Simulation summary

Crystal & Space group & Functional & Remark & Result & experiment \\
\hline
CsRbSiSeS$_{2}$ & C2/m, monoclinic & hybrid DFT (HSE06) & - & theoretical least direct gap 3.74 eV; theoretical band gap with spin-orbit coupling 3.63 eV & - \\
RbAgGeF$_{6}$ & P312, trigonal & hybrid DFT (HSE06) & - & theoretical least direct gap 5.00 eV; theoretical band gap with spin-orbit coupling 4.87 eV; theoretical least direct gap with spin-orbit coupling 4.87 eV & - \\
Dy2NpN4 & Pbam & DFT (r2SCAN) & 4f levels left out & theoretical least direct gap 1.17 eV; theoretical band gap with spin-orbit coupling 0.80 eV & - \\
rubidium potassium uranium chloride (Rb$_{2}$KUCl$_{6}$) & C2/m, monoclinic & hybrid DFT (HSE06) & - & theoretical least direct gap 2.82 eV & - \\
bismuth aluminum oxide (BiAlO$_{3}$) & Pcca, orthorhombic & hybrid DFT (HSE06) & - & theoretical least direct gap 3.54 eV; theoretical band gap with spin-orbit coupling 3.26 eV; theoretical least direct gap with spin-orbit coupling 3.30 eV & - \\
LiBeInBr4 & P21/m & hybrid DFT (HSE06) & - & theoretical least direct gap 4.48 eV; theoretical band gap with spin-orbit coupling 4.11 eV & - \\
cubic perovskite rubidium calcium hydride & - & hybrid DFT (HSE06) & - & theoretical least direct gap 4.46 eV; theoretical band gap with spin-orbit coupling 4.45 eV & - \\
titanium tantalum oxide (Ti$_{3}$TaO$_{8}$) & P1, triclinic & r2SCAN+U & - & theoretical least direct gap 0.77 eV; theoretical band gap with spin-orbit coupling 0.76 eV & - \\
chromium disilicide (CrSi$_{2}$) & Fddd, orthorhombic & hybrid DFT (HSE06) & - & theoretical least direct gap 1.07 eV; theoretical band gap with spin-orbit coupling 0.71 eV & CrSi2 (P6222): smallest direct gap 0.67 eV (optical absorption), band gap 0.35 eV \\
cesium thallium molybdenum chloride (CsTlMoCl$_{6}$) & P312, trigonal & hybrid DFT (HSE06) & - & theoretical least direct gap 1.22 eV & - \\
bismuth niobium oxide (Bi$_{3}$NbO$_{7}$) & C222$_{1}$, orthorhombic & GW (G0W0@r2SCAN) & - & theoretical least direct gap 3.28 eV; quasiparticle weight at valence top 0.76; quasiparticle weight at conduction bottom 0.78; theoretical band gap with spin-orbit coupling 3.06 eV; theoretical least direct gap with spin-orbit coupling 3.14 eV & - \\
C21H12ClN3O & P-1 & hybrid DFT (HSE06) & - & theoretical least direct gap 3.10 eV; theoretical band gap with spin-orbit coupling 3.06 eV & - \\
PaHS$_{2}$ & R3m, rhombohedral & hybrid DFT (HSE06) & - & theoretical least direct gap 2.61 eV; theoretical band gap with spin-orbit coupling 2.19 eV; theoretical least direct gap with spin-orbit coupling 2.39 eV & - \\
NaErP$_{2}$S$_{6}$ & P-1, triclinic & hybrid DFT (HSE06) & 4f levels left out & theoretical least direct gap 3.61 eV & - \\
K$_{4}$H$_{2}$S & I4$_{1}$/amd, tetragonal & hybrid DFT (HSE06) & - & theoretical least direct gap 4.35 eV; theoretical band gap with spin-orbit coupling 4.34 eV & - \\
cesium zinc neptunium sulfide (Cs$_{2}$ZnNp$_{2}$S$_{6}$) & C2/m, monoclinic & hybrid DFT (HSE06) & - & theoretical least direct gap 2.44 eV & - \\